- ordered Ba$_{0.5}$Sr$_{0.5}$TiO$_3$ in Fm$\bar{3}$m, single point on the r2SCAN geometry: r2SCAN with independent particles and HSE06's gap, where absorption reaches 1 per μm calculated E$_g$^opt 3.50 eV; vs experiment: Ba0.5Sr0.5TiO3 (alloy, Pm-3m): optical gap 3.05 eV (film, spin-coated at 5500 rpm on Si, annealed at 850 C, Tauc plot from reflectance)
- barite-type BaCrO$_4$: PBEsol enthalpy of formation -2.48 eV/atom; vs experiment: formation enthalpy -1446 kJ/mol
- scheelite-type PbWO$_4$: PBE0 lattice parameter a 5.498 Å, c 12.105 Å; vs experiment: a = 5.456, c = 11.992 Å (1 K, diffraction)
- K2Ca(CO3)2 in R-3m: r2SCANh V/N 13.6 Å³/atom; vs experiment: volume 13.80 Å³/atom (diffraction)
- Ba$_2$Cu$_3$O$_4$Cl$_2$ in I4/mmm: optB88-vdW V/N 19.4 Å³/atom; vs experiment: volume 19.10 Å³/atom (diffraction)
- spinel MnCr$_2$S$_4$ in Fd$\bar{3}$m: r2SCAN lattice parameter a 10.104 Å; vs experiment: a = 10.11 Å (spinel)
- ScAu$_2$ in I4/mmm: r2SCAN V/N 18.3 Å³/atom
- perovskite KZnF$_3$: PBE bulk modulus B 70 GPa; vs experiment: bulk modulus 80 GPa (adiabatic)